When Ir2 Pb1 Th2 in P4/mbm is calculated with r2SCAN meta-GGA, the density is 14.85 g/cm³, the energy above competing phases is -4 meV/atom, the cohesive energy is 6.65 eV/atom and the states at Fermi level is 0.49 per eV per atom.
We ran r2SCAN (on a learned potential's structures, which DFT didn't relax again where its forces were small, with any size correction from that potential's own relaxations) on Al6 O12 Sr4 Te1 in I-43m (ion: Cu, by: interstitial, directions: 1) and found that its migration barrier for interstitial Cu is 1.46 eV.
When H6 Na2 Pd1 in Fm-3m is calculated with r2SCAN+rVV10, the energy of formation is -0.2 eV per atom.
We ran GGA-PBEsol on Os/Co2/Ag1 at +0.5% strain and found that its strain energy of magnet and cap is 1.58 J/m².
We ran GGA-PBE on a Ba1 Ru2 Si2(001) slab in I4/mmm (differently terminated) and found that its surface energy is 0.9 J/m².
We ran r2SCAN meta-GGA on LaThPa8 in P4/nmm and found that its density is 13.82 g/cm³, its energy above competing phases is 51 meV/atom, its cohesive energy is 6.04 eV/atom and its states at Fermi level is 2.06 per eV per atom.
In experiments on AlSb (F-43m), the volume is 28.86 Å³/atom (diffraction). We ran r2SCAN+rVV10 on wurtzite AlSb in P63mc and found that its volume is 29 Å³ per atom.
When KRh2Sb2 in I4/mmm is calculated with r2SCAN+rVV10, the density is 6.60 g/cm³, the energy above competing phases is -19 meV/atom, the cohesive energy is 4.16 eV/atom and the states at Fermi level is 0.34 per eV per atom.
In the lab, S3 Sb2 (Pnma) shows a volume of 24.25 Å³/atom (173 K, diffraction). We ran GGA-PBE on S3 Sb2 in P-3m1 and found that its volume is 28 Å³ per atom.
When an O2 Sr1(001) slab in I4/mmm is calculated with r2SCAN+rVV10, the surface energy is 0.5 J/m².
When Ba1 Lu2 O4 in Fd-3m is calculated with r2SCAN meta-GGA, the density is 7.81 g/cm³ and the cohesive energy is 6.68 eV/atom.
When a Se3 Sn1 Zr1(102) slab in Pnma is calculated with r2SCAN+rVV10, the surface energy is 0.3 J/m².
When F4 Pm1 Rb1 in P4/mmm is calculated with HSE06 hybrid DFT (remark: 4f levels left out), the calculated band gap is 8.4 eV.
When 10 µm of 2H-BP, doped to 2e15 cm⁻³ is calculated with VASP (PBE), the breakdown voltage is 621 V, the peak field at breakdown is 0.822 MV/cm, the field at which electrons ionise 10⁴ times per cm is 1.13 MV/cm and the electrons' drift velocity at breakdown is 1.05 10⁷ cm/s.
When Ba3 Li2 P2 in R-3m is calculated with r2SCAN meta-GGA, the energy of formation is -0.9 eV per atom.
When As2 Ba1 Pd2 in I4/mmm is calculated with r2SCAN meta-GGA, the density is 7.82 g/cm³, the energy above competing phases is -15 meV/atom, the cohesive energy is 4.05 eV/atom and the states at Fermi level is 0.39 per eV per atom.
We ran r2SCAN+U on CsCo2O4 in I-4 and found that its energy of formation is -1.2 eV per atom.
We ran GGA-PBEsol on Si(111) terminated with 2/3 CH₃ and 1/3 Br and found that its grafting energy is -0.0459 eV per site.
We ran our DFT code (LDA) on the Si-terminated 3C-SiC(111) surface with 2/3 ML H and 1/3 ML OH at a strain of +2% (remark: counted from the hydrogen-terminated face) and found that its added surface stress is 0.156 N/m.
When Al2 Mg1 S4 in R3m is calculated with r2SCAN meta-GGA, the density is 2.61 g/cm³, the energy above competing phases is 48 meV/atom and the cohesive energy is 4.31 eV/atom.
Experiment gives P2 Sr1 Zn2 (P-3m1) a smallest direct gap of 1.89 eV (powder, diffuse reflectance). When P2 Sr1 Zn2 in P-3m1 is calculated with HSE06 hybrid DFT, the calculated least direct gap is 1.79 eV.
When an Ac1 As4 K1 Rh4(100) slab in C2/m is calculated with r2SCAN+rVV10, the surface energy is 0.8 J/m².
When Ga1 Ir1 Mg1 in Pnma is calculated with GGA-PBEsol, the net moment is 0.0 μB per atom.
When F6 Ni1 Zn1 in P4₂nm is calculated with r2SCAN+rVV10, the energy of formation is -2.1 eV per atom.